Simulation summary

Calculations on ordered AgBS1.5Se0.5 (C2) with MGGAC yield a directionally averaged hole effective mass (harmonic mean) of 1.081 m₀. With r2SCAN, we obtain for Co1 Ta1 Ti1 (Ima2) a volume of 14.9 Å³ per atom. With HSE06, we obtain for ordered Sc0.5Ga0.5N (P-3m1) (at the lattice parameters of ScAlN2) a theoretical min. direct gap of 2.008 eV. With r2SCAN, we obtain for Ag1 Br5 Sn2 (C2/c) a ΔEf of -0.84 eV/atom. With PBEsol, we obtain for ordered NbGe0.25Sn0.75 (P-43m) a volume of 28.6 Å³ per atom. With HSE06, we obtain for Ac1 Cs1 Se1 Te1 (R3m) (uniaxial strain ∥ [11-20]: +1%) a theoretical min. direct gap of 3.078 eV. With HSE06, we obtain for Ag2GeTe3 (Imm2) a D(E) averaged from about 0.2 eV below to about 0.2 eV above EF of 0.119 states/eV per atom. With DD-r²SCANH, we obtain for Ag1 Br6 Ca1 Li1 Pb1 (R3) a theoretical energy gap of 5.45 eV. Calculations on F2 Hg1 Tl2 (I4/mmm) with r2SCAN yield an a of 4.205 angstrom, a cell length c of 14.13 angstrom, a mass density of 8.602 g cm⁻³, an average distance from each atom to its closest neighbor of 2.752 angstrom and an average distance d_avg from F to the 4 nearest atoms of 2.525 angstrom. Calculations on Ag1 In1 Zr1 (P63/mmc) with r2SCAN yield a volume of 20.4 Å³ per atom. Calculations on Pd1 S1 Ta1 Te3 (P3m1) with r²SCAN+D3(BJ) yield a ΔEf of -0.32 eV/atom. Calculations on Ir3 O8 W1 (Immm) with optB86b-vdW (remark: doubtful: it includes the strain energy of another functional's geometry) yield a ΔEf of -1.26 eV/atom. Calculations on ordered Si0.625Ge0.375 (P1) with GFN1-xTB (tight binding) (remark: without LO-TO splitting) yield a maximum zone-center phonon frequency (no LO-TO splitting) of 383 cm^-1. When unstrained Ba2 La1 O6 Ru1 (P-1) is measured, the ordered moment is 1.96 μB (powder, for Ru, neutron diffraction). Calculations on Ba2 La1 O6 Ru1 (P-1) (+1% (100) biaxial strain) with vdW-DF-C09 (remark: not the ground state) yield a largest atomic spin magnetic moment of 1.866 μ_B. Calculations on ordered In0.2Ga0.8P0.2As0.8 (R3m) (under 2 GPa) with DD-r²SCANH yield a theoretical min. direct gap of 1.107 eV. Calculations on Ga1 Mo1 O4 (Cmmm) with PBEsol yield a min. optical phonon freq. at Γ (imag. as negative) of 126.5 cm^-1. With rMS-RPBEl, we obtain for Ag2 Zn3 (R-3m) a D(E) averaged from about 0.2 eV below to about 0.2 eV above EF of 0.219 states/eV per atom. Calculations on CdPb3Se2STe (Cm) (on the lattice of CdHg3Se2STe) with LAK yield a theoretical energy gap of 1.02 eV. Experimentally, unstrained AgCNS (Pnnm) has a volume of 20.16 Å³/atom (diffraction). Calculations on orthorhombic AgCNS (-3% (001) biaxial strain) with TM (remark: doubtful: it relaxed to a cell whose proportions differ from the given one's by over 8%) yield a volume of 18.5 Å³ per atom. Calculations on Ba3 Cu2 Mg2 P4 (P-3m1) (at the lattice parameters of Ba3Mg2Cu2As4) with PET-MAD-S 1.6 (machine-learned potential) yield a min. optical phonon freq. at Γ (imag. as negative) of 46.96 cm^-1. Calculations on Al4 As4 Mg1 Se1 (R3m) with TASK yield a directionally averaged hole effective mass (harmonic mean) of 0.418 m₀. With LDA, we obtain for La2Au (Fm-3m) a volume of 31.1 Å³ per atom. With SCAN, we obtain for Ga3 In2 P3 Se1 Te2 (Pmm2) (remark: doubtful: it includes the strain energy of another functional's geometry) a mixing enthalpy with respect to Pmm2 In2Ga3P3Se3 and Pmm2 In2Ga3P3Te3 of 8.218 meV atom⁻¹. With SevenNet-l3i5 (machine-learned potential), we obtain for Ta3Ir2In3 (P-62m) (remark: doubtful: it relaxed to a cell whose proportions differ from the given one's by over 8%) a GH of 30.87 GPa, a Hill Young's modulus EH of 86.51 GPa, a single-crystal elastic constant C11 of 191.8 GPa, a single-crystal elastic constant C12 of 131.7 GPa, a single-crystal elastic constant C13 of 131.4 GPa and a single-crystal elastic constant C33 of 155.3 GPa.